First-principles data

| compound | symmetry | theory | remark | result | experimental value |
|---|---|---|---|---|---|
| Sc4Sn3O12 | P-1, #2 | HSE06 | - | calculated least direct gap 4.89 eV | - |
| K2OsO3 | Immm, #71 | HSE06 | - | calculated least direct gap 1.58 eV | - |
| Cs5Cd4As2Te2I3 | P4/mmm, #123 | HSE06 | - | calculated least direct gap 2.12 eV; calculated band gap with spin-orbit coupling 1.94 eV | - |
| FeSi-type OsSi | P213, #198 | r2SCAN | - | calculated least direct gap 0.67 eV | band gap 0.34 eV (direct) |
| ordered Ge0.5Si0.5O2 | P3121, #152 | HSE06 | - | calculated least direct gap 6.61 eV | - |
| CuTaO3 | R-3c, #167 | HSE06 | - | calculated least direct gap 2.16 eV; calculated band gap with spin-orbit coupling 2.07 eV | band gap 2.23 eV (powder, diffuse reflectance) |
| La2FeAlO6 | R-3, #148 | r2SCAN+U | - | calculated least direct gap 2.67 eV | - |
| Ge2S3 | R-3, #148 | HSE06 | - | calculated least direct gap 2.50 eV | - |
| Cs2TiW2TeO12 | C2/m, #12 | HSE06 | - | calculated least direct gap 3.99 eV; density 6.24 g/cm³; energy above competing phases -4 meV/atom | - |
| LiPrMo2O8 | P2/c | r2SCANh | 4f levels left out | calculated least direct gap 4.27 eV; calculated band gap with spin-orbit coupling 4.25 eV | - |
| GaNbO4 | C2/m, #12 | HSE06 | - | calculated least direct gap 5.53 eV; density 5.07 g/cm³; energy above competing phases -14 meV/atom | - |
| KMg4P3 | Cmcm, #63 | HSE06 | - | calculated least direct gap 2.42 eV | - |
| Bi2CoIrSe2 | P212121, #19 | HSE06 | - | calculated least direct gap 0.99 eV | - |
| Zn5Se4F2 | I41/amd, #141 | HSE06 | - | calculated least direct gap 2.82 eV | - |
| CaCu2O4 | P42/mmc, #131 | HSE06 | - | calculated least direct gap 2.25 eV | - |
| Hg3InAsSF4 | P3m1, #156 | r2SCAN | - | calculated least direct gap 2.04 eV | - |